PBE predicts that CdSb(010) (Pbca) (8.3 Å film) has a theoretical direct band gap of 0.911 eV.
PBEsol gives ordered MgS$_{0.5}$Se$_{0.25}$Te$_{0.25}$(11$\bar{2}$0) (P3m1) (6.3 Å film) a theoretical direct band gap of 2.577 eV.
HSE06 predicts that ordered Si$_{0.5}$Sn$_{0.5}$(100) (Pmm2) (6.4 Å film, hydrogen-capped) has a theoretical direct band gap of 2.032 eV.
HSE06@PBE gives Al$_5$GaSb$_6$(010) (Cm) (19.8 Å film) a theoretical direct band gap of 1.582 eV.
HSE06@PBE predicts that a free-standing 2D crystal of ordered H$_2$Mg$_{0.5}$Cd$_{0.5}$O$_2$ (C2/m) (2 layers) has a theoretical direct band gap of 4.175 eV.
HSE06 gives a free-standing 2D crystal of Ge$_4$H (with Cl for the outermost H) a theoretical direct band gap of 0.697 eV.
HSE06@PBE gives a free-standing 2D crystal of W$_2$MoS$_6$ (Cm) (2 layers) a theoretical direct band gap of 2.292 eV.
HSE06@PBE predicts that SbBiSeTe$_2$ (R3m) (remark: doubtful: the gap is so narrow that the bands may be crossed or inverted) has a theoretical direct band gap of 0.042 eV.
PBE0@PBE gives a free-standing 2D crystal of CdSbSe$_3$ (C2/m) (2 layers) (remark: doubtful: the cells may differ in a second way, such as a distortion that only some of them made, so their differences needn't come from the stated change) a theoretical direct band gap of 1.507 eV.
HSE06+D3(BJ) predicts that Sc$_5$AlN$_6$(100) (C2/m) (6.6 Å film) has a theoretical direct band gap of 1.538 eV.
HSE06@PBE predicts that Na$_2$PdC$_2$(11$\bar{2}$0) (P$\bar{3}$m1) (6.7 Å film) has a theoretical direct band gap of 1.581 eV. As measured, bulk Na2PdC2 (P-3m1) has a smallest direct gap of 2.09 eV (powder, diffuse reflectance).
LDA gives Al$_2$GaP$_2$As (P3m1) a theoretical direct band gap of 1.482 eV.
PBE+D3(BJ) gives ordered Hg$_{0.8}$Cd$_{0.2}$Se$_{0.2}$Te$_{0.8}$(11$\bar{2}$0) (R3m) (4.6 Å film) a theoretical direct band gap of 1.796 eV.
PBE0 predicts that ilmenite CdSnO$_3$(11$\bar{2}$0) (11.0 Å film) has a theoretical direct band gap of 3.298 eV. When bulk CdSnO3 (ilmenite, R-3) is measured, the band gap is 3.07 eV.
HSE06 gives zinc-blende BP(110) (F$\bar{4}$3m) (11.3 Å film) a theoretical direct band gap of 1.971 eV. As measured, BP (F-43m) has a smallest direct gap of 4.25 eV (film, photo- and electroreflectance).
WC predicts that the (110) surface of zinc-blende SiGe (F-43m) (7.9 Å film, hydrogen-capped) has a theoretical direct band gap of 1.146 eV.
r²SCAN predicts that a free-standing 2D crystal of 1T-SnSe$_2$ (P$\bar{3}$m1) (3 layers) has a theoretical direct band gap of 1.201 eV. When bulk SnSe2 (P-3m1) is measured, the smallest direct gap is 1.62 eV (optical measurement).
HSE06@PBE gives ordered Ga$_{0.8}$Al$_{0.2}$As (Imm2) a theoretical direct band gap of 1.397 eV. When Ga0.8Al0.2As (alloy, F-43m) is measured, the band gap is 1.7 eV (film, host layers of quantum well solar cell).
HSE06@PBE gives HfSnS$_4$(110) (Imma) (7.8 Å film) a theoretical direct band gap of 1.707 eV.
HSE06 predicts that ZnTe(110) (F$\bar{4}$3m) (8.6 Å film) has a theoretical direct band gap of 2.783 eV. When bulk ZnTe (F-43m) is measured, the band gap is 2.26 eV (298 K).
SCAN predicts that anatase-type ZrO$_2$(001) (5.3 Å film) has a theoretical direct band gap of 4.260 eV. Experiment gives bulk ZrO2 (monoclinic, P21/c) a smallest direct gap of 5.3 eV (electron energy loss spectroscopy).
HSEsol gives hexagonal Na$_3$Bi(0001) (P6$_3$/mmc) (4.8 Å film) a theoretical direct band gap of 0.615 eV. In the lab, Na3Bi (6-layer polytype, P63/mmc) shows a band gap of 0.07 eV (film, 3 layers, 4.5 K, scanning tunnelling spectroscopy).
WC predicts that TiSiO$_4$ (Pmc2$_1$) has a theoretical direct band gap of 3.760 eV.
HSE06 gives CeOS (P3m1) a theoretical direct band gap of 1.056 eV.
rev-vdW-DF2 gives the (010) surface of Ga5P4As (Cm) (3.9 Å film) a theoretical direct band gap of 1.996 eV. In experiments on GaP0.8As0.2 (alloy, F-43m), the smallest direct gap is 2.44 eV (polycrystal, 1e+17 carriers per cm³, 300 K, electroreflectance).
HSE06@PBE predicts that rock-salt SrS has a theoretical direct band gap of 3.996 eV. Experimentally, it has a smallest direct gap of 4.83 eV (NaCl type, single crystal, 2 K, direct gap at X point).
r²SCAN gives AlBAs$_2$(11$\bar{2}$0) (R3m) (9.3 Å film) a theoretical direct band gap of 1.105 eV.
HSE06@PBE predicts that a free-standing 2D crystal of ordered Sn$_{0.75}$Si$_{0.25}$S$_2$ (C2/m) (2 layers) has a theoretical direct band gap of 2.004 eV.
r²SCAN gives rock-salt PbSe a theoretical direct band gap of 0.553 eV. Measurements on PbSe (Fm-3m) find a smallest direct gap of 0.29 eV (rocksalt, 300 K, direct).
rev-vdW-DF2 predicts that a free-standing 2D crystal of ordered AlTe$_{0.25}$Se$_{0.375}$S$_{0.375}$ (Cm) (1 layer) has a theoretical direct band gap of 1.371 eV.
PBE+D3 gives Bi$_2$Te$_2$S (R3m) a theoretical direct band gap of 0.582 eV. Experiment gives Bi2Te2S (R-3m) a band gap of 0.22 eV (polycrystal, from the Seebeck coefficient against temperature).
HSE06@PBE predicts that β-Si$_3$N$_4$(0001) (4.3 Å film) has a theoretical direct band gap of 2.827 eV. Experimentally, bulk Si3N4 (γ, spinel, Fd-3m) has a band gap of 5.05 eV (direct).